Simulation summary

HSE06+D3 predicts that thio-LISICON Li₄GeS₄ has an E_form of -1.24 eV per atom.
r²SCAN gives perovskite YTiO3 (Pnma) a site-resolved spin magnetic moment of Ti of 0.65 μ_B. In the lab, it shows an ordered moment of 0.77 μB (powder, for Ti, low temperature, neutron diffraction).
PBE0 predicts that KNO₃ phase II has a calculated lowest direct bandgap of 5.91 eV.
r2SCANh gives PbTaSe2 (P-6m2) a characteristic Debye temperature Θ of 188 K. As measured, it has a Debye temperature of 144 K (single crystal, calorimetric, low-temperature heat capacity).
r²SCAN gives Fe₂B₂O₅ (P-1) a calculated E_gap of 0.77 eV. When it is measured, the band gap is 3.6 eV (absorption edge from diffuse reflectance).
MS2 predicts that B2 ZrRu has a unit-cell parameter a of 3.250 Å. In experiments on it, a = 3.25 Å (CsCl type).
r2SCAN+rVV10, corrected for spin-orbit coupling predicts that AgVO₂(IO₃)₂ (Pccn) has a calculated lowest direct bandgap of 1.40 eV.
r2SCANh predicts that NaI (Fm-3m) has a unit-cell parameter a of 6.461 Å. Experiment gives it a = 6.47 Å (298 K).
r2SCAN+D3 predicts that C15 LaAl₂ has an E_form of -0.54 eV per atom. Experimentally, LaAl2 (Fd-3m) has a formation enthalpy of -151 kJ/mol, or -0.5217 eV/atom (cubic, 298 K).
HSEsol gives Ba₃Tb₂P₄S₁₆ (Pbcn) a volume per atom of 24.4 Å³ per atom. Experiment gives Ba3Tb2P4S16 (Pbcn) a volume of 24.74 Å³/atom (293 K, diffraction).
BLYP gives NaCrSi₂O₆ pyroxene an E_form of -2.55 eV per atom.
HSE06 predicts that rutile SnO₂ (P4₂/mnm) has a maximum Gamma-point phonon wavenumber with the LO-TO correction of 776 cm^-1.
r²SCAN gives L21 Ni₂MnIn an E_form of -0.20 eV per atom. Experimentally, Ni2MnIn (Fm-3m) has a formation enthalpy of -0.254 eV per atom (give or take 0.021, by direct reaction calorimetry).
PBE+U gives KV₂O₄(IO₃)₃ (Ima2) a volume per atom of 16.0 Å³ per atom. In the lab, it shows a volume of 15.30 Å³/atom (293 K, diffraction).
rev-vdW-DF2 gives CsLiSO₄ (Pnma) a unit-cell parameter a of 8.602 Å, a b lattice parameter of 5.465 Å and a cell parameter along the c axis of 9.604 Å. When it is measured, a = 8.82, b = 5.456, c = 9.456 Å (diffraction, on the paper's own axes).
MS2 gives chalcopyrite ZnSnAs₂ a K_0 of 61 GPa.
r2SCAN+rVV10 gives scheelite-type BaWO4 (I41/a) an E_form of -2.90 eV per atom. In experiments on it, the formation enthalpy is -1703 kJ/mol (298 K).
G0W0@r2SCAN, plus r2SCAN's shift by spin-orbit coupling gives tetragonal TlS (I4/mcm) (on the r2SCAN+rVV10 structure) a calculated E_gap of 1.32 eV. Experiment gives it a band gap of 0.9 eV.
rev-vdW-DF2 gives Ti₃O₅(OH)₂ (C2/m) a unit-cell parameter a of 15.995 Å, a b lattice parameter of 3.740 Å, a cell parameter along the c axis of 9.455 Å and a lattice angle β of 98.73 degrees.
PBE predicts that Mg2Pb (Fm-3m) has a longitudinal sound speed of 3.56 km/s, a transverse sound velocity of 2.10 km/s and a characteristic Debye temperature Θ of 228 K. In experiments on it, the Debye temperature is 244 K.
PBE gives lawrencite (FeCl₂) (R-3m) a unit-cell parameter a of 3.532 Å and a cell parameter along the c axis of 20.552 Å. Experimentally, it has a = 3.593, c = 17.58 Å (lawrencite, rhombohedral).
PBE0 gives corundum (Al₂O₃) (r2SCAN-optimized structure) a calculated E_gap of 8.85 eV. In experiments on it, the band gap is 8.7 eV (α, single crystal).
r2SCAN-L gives Pt₂Al₃ (P-3m1) a unit-cell parameter a of 4.214 Å and a cell parameter along the c axis of 5.226 Å. Experimentally, Pt2Al3 (P-3m1) has a = 4.209 Å (hexagonal).
optB86b-vdW predicts that cubic RbBH₄ (F-43m) has a unit-cell parameter a of 6.884 Å.
r2SCAN+rVV10 predicts that szomolnokite (FeSO4·H2O) (C2/c) has an E_form of -1.39 eV per atom. Experiment gives FeSO4·H2O (C2/c) a formation enthalpy of -297.3 kcal/mol for FeSO4(H2O), or -1.432 eV/atom (szomolnokite).
OFR2 gives pyrite FeS₂ a calculated lowest direct bandgap of 0.61 eV.
HSE06+D3 predicts that α-Fe₂O₃ (R-3c) has a calculated E_gap of 3.42 eV. Measurements on it find a band gap of 2.2 eV (hematite).
vdW-DF2 predicts that KH3Se2O6 (Pbcn) has a volume per atom of 14.1 Å³ per atom.
HSEsol gives BaMnF₄ (Cmc2₁) an E_form of -3.50 eV per atom.
RPBE gives C15 NbCr₂ a total magnetic moment per atom of 0.00 Bohr magnetons per atom.
SCAN predicts that AgBiP₂S₆ (P-1) has a calculated E_gap of 1.30 eV. In the lab, it shows a band gap of 1.7 eV (powder, 295 K, diffuse reflectance).
r2SCANh predicts that NaH3Se2O6 (P21/c) has a volume per atom of 11.9 Å³ per atom.